Task: estimate the HSE06 result for BaTe3O9 (space group P21/m).
Answer: theoretical least direct gap 3.51 eV, theoretical band gap with spin-orbit coupling 3.36 eV, density 5.26 g/cm³ and energy above competing phases 22 meV/atom

Q: What does HSE06 give for K₂Cr₄O₁₃ (space group P2₁/c)?
A: The theoretical least direct gap is 3.31 eV.

Q: What does HSE06 give for SbSF (space group Pna2₁)?
A: The theoretical least direct gap is 2.32 eV and the theoretical band gap with spin-orbit coupling is 2.27 eV.

Q: What does HSE06 give for CuBS₂ (space group P2₁)?
A: The theoretical least direct gap is 3.22 eV.
Experimentally, CuBS2 (I-42d) has a band gap of 3.61 eV (powder, UV-Vis diffuse reflectance).

Q: What does HSE06 give for ZrTe₂O₈ (space group C2/m)?
A: The theoretical least direct gap is 3.26 eV and the theoretical band gap with spin-orbit coupling is 3.22 eV.

Q: What does B3LYP give for Ca2PbSnSi2O10 (space group P-1)?
A: The theoretical least direct gap is 4.22 eV, the density is 4.98 g/cm³ and the energy above competing phases is 33 meV/atom.

Task: estimate the HSE06 result for SrTa₂Se₄ (space group Pbcm).
Answer: theoretical least direct gap 1.10 eV and theoretical band gap with spin-orbit coupling 0.86 eV

Task: estimate the HSE06 result for LiBe₂InTe₄ (space group Pmn2₁).
Answer: theoretical least direct gap 2.29 eV, density 4.98 g/cm³ and energy above competing phases 42 meV/atom